Calculated properties

cubic CsSnCl3 (Pm-3m) by DFT-HSE06 => calculated direct gap Eg^dir 1.30 eV; vs lab value: band gap = 2.83 eV (cubic perovskite, powder, 300 K, UV-visible diffuse reflectance)
Ga2Hf2Mg (P4/mbm, no. 127) by DFT-PBE => compression modulus 103 GPa
AgBS2 (I-42d, no. 122) by DFT-HSE06 => calculated direct gap Eg^dir 3.14 eV
Lu2NaHF6 (C2/m, no. 12) by DFT-HSE06 => net spin moment 0.00 μB per atom
CsCdBrCl2 (P4/mmm) by a fit to the RPA's screening (on r²SCAN's bands) => screening parameter 1.25 Å⁻¹
Mg3SmLi4 (Cmcm, no. 63) by DFT-r2SCAN => average volume per atom 22.9 A^3/atom
CdPbF6 (R-3, no. 148) by AFQMC on cohesion (with the RPA's size correction) => cohesive energy from auxiliary-field quantum Monte Carlo 3.42 eV atom⁻¹, relative correlation contribution to the cohesive energy 38 %
Zn2Sr2As3 (C2/m, no. 12) by DFT-HSE06 => calculated band gap Eg 0.66 eV
Rb4ScCr2F12 (I41md) by a study of an altermagnet's splitting in HSE06 (with r²SCAN+U's k-mesh correction) (remark: from a coarse k-mesh) => average altermagnetic spin splitting (HSE06) 0.076 eV
BeBa3S4 (I-43m, no. 217) by DFT-HSE06 => calculated band gap Eg 3.21 eV
Sn2Ni2FeTi2 (I-42d, no. 122) by DFT-PBE => largest local moment 1.70 Bohr magnetons, magnetization 0.00 T, magnitude of the spin polarisation P at the Fermi energy 0.0 %, lowest energy among non-FM spin configurations, referenced to FM -18 meV per magnetic atom
Er2Ir3Si5 (Ibam) by DFT-PBE => formation energy per atom -0.96 eV atom⁻¹